First-principles data

| crystal | symmetry | system | functional | result | observed |
|---|---|---|---|---|---|
| CuAu-ordered CuInS2 | P-4m2 | Si_In, 1/8 substitution | r2SCAN+D3(BJ) | theoretical largest Eg near the Fermi energy 0.422 eV; theoretical E_LUMO − E_HOMO 0.000 eV | undoped CuInS2 (chalcopyrite, I-42d): band gap 1.53 eV (300 K) |
| In2Te5(I) | Cc | - | r2SCAN+D3(BJ) | unit-cell parameter a 4.344 Å; unit cell dimension b 16.65 Å; lattice parameter c 13.65 Å; interaxial angle β in the conventional cell 91.32 degrees | a = 4.39, b = 16.39, c = 13.52 Å (on the paper's own axes) |
| Cs2TaOCl5 | I4mm | Ar_i^{0}, 36 atoms/cell | r²SCAN | maximum host-atom displacement Δr_max 0.927 Å | - |
| PtZn2Al | P6_3/mmc | Sn_Al, 1/8 substitution | r²SCAN | substitutional energy 1.35 eV | - |
| Na2Pb2S3 | P-1 | Sb_Pb, 1/10 substitution | r²SCAN | substitutional energy 1.58 eV | - |
| BaRhZn2 | R3m | (11-20) surface, 6.5 Å film | SG4 | density of states within about 0.2 eV of the Fermi energy 0.461 states/eV per atom | - |
| Nb11ReAl4 | Immm | dopants close together | r²SCAN | minimum distance between the two rhenium atoms 2.570 Å | - |
| Ca3PdGa3Ge2(10-10) slab | P-62m | slab thickness = 6.0 Å | r²SCAN | surface energy 1.08 J m⁻² | - |